{"formula": "rubidium auride", "sg": "Pm-3m", "xc": "PBE0", "computed direct gap E_g,dir [eV]": 2.268}
{"formula": "ReMo3S6Se2", "sg": "P3m1", "case": "under biaxial strain of +4.5% in the (0001) plane", "xc": "PBE+D3(BJ)", "remark": "doubtful", "DOS within ~0.4 eV of E_F [states/eV per atom]": 0.291}
{"formula": "tetrataenite (FeNi)", "xc": "DFT-LDA", "DOS within ~0.4 eV of E_F [states/eV per atom]": 0.982, "spin polarization P close to the Fermi level [%]": -12.98, "maximum atom-resolved spin moment [Bohr magnetons]": 2.399, "experimental value": "FeNi (alloy, Fm-3m): ordered moment = 2.6 μB (for Fe, neutron diffuse scattering)"}
{"formula": "ordered Sn0.5Ge0.25Si0.25", "sg": "Cm", "xc": "PBE+D3", "formation energy from the elements [eV/atom]": 0.2}